Computed values

Calculations on tetragonal Ag₂MgO₂Se₂Sr₂ [I4/mmm] with HSE06 yield a calculated Eg (direct) of 1.915 eV. Calculations on orthorhombic ordered Cs₀.₇₅Na₀.₂₅Te [Immm] (under uniaxial strain of +0.8% in the [001] direction) with B1WC yield a calculated Eg of 1.2 eV. With rVV10, we obtain for hexagonal Co₃Fe [P6̄m2] a total magnetic moment per atom of 1.8 μ_B/atom. With WC, we obtain for monoclinic MgO₄Sr [C2] a calculated Eg of 2.8 eV. With MS-B86bl, we obtain for monoclinic Hf₃S₂SeTaTe₅ [Pm] (-1.5% (010) biaxial strain) a D(E) averaged from about 0.4 eV below to about 0.4 eV above EF of 0.380 states/eV per atom. Calculations on SrAlGeH [P3m1] (-1% biaxial strain in the (10-10) plane) with PBEsol yield a lowest Γ-point phonon frequency excluding acoustic modes (imaginary reported as negative) of 123.9 1/cm. Calculations on monoclinic Mg₂Ni₂Si₃ [C2/m] with TM yield a D(E) averaged from about 0.2 eV below to about 0.2 eV above EF of 0.298 states/eV per atom. Calculations on Sr3MgO4 [Pm-3m] with HSE06 yield a calculated Eg (direct) of 3.470 eV. As measured, C5H6N2O5 (P-1) has a volume of 9.51 Å³/atom (298 K, diffraction). Calculations on triclinic C₅H₆N₂O₅ [P1̄] with rVV10 yield a cell volume per atom of 9 A^3/atom. Calculations on BaPdZn3 [Pm-3m] with LDA yield a cell volume per atom of 22 A^3/atom. With HSE06, we obtain for monoclinic As₂Ca₃MgN₂Zn₂ [Pm] a mean Mg-site bond distance (CN = 2) of 2.289 Å. Calculations on Ba6AlBiSb [P-6] with vdW-DF-C09 yield a D(E) averaged from about 0.2 eV below to about 0.2 eV above EF of 0.945 states/eV per atom. With WC, we obtain for tetragonal Fe₃GaTl₂ [P4/mmm] a maximum local spin moment of 2.561 μ_B. With BLYP, we obtain for V2MoFe [Fm-3m] a cell volume per atom of 14 A^3/atom. With PBEsol, we obtain for cubic MgO₆SrTaY [F4̄3m] a cell volume per atom of 12 A^3/atom. With r2SCAN-L, we obtain for tetragonal Co₄GeMn₂Sb [P4/mmm] a D(E) averaged from about 0.2 eV below to about 0.2 eV above EF of 0.242 states/eV per atom, a spin polarization near EF of 99.79 % and a maximum local spin moment of 3.448 μ_B.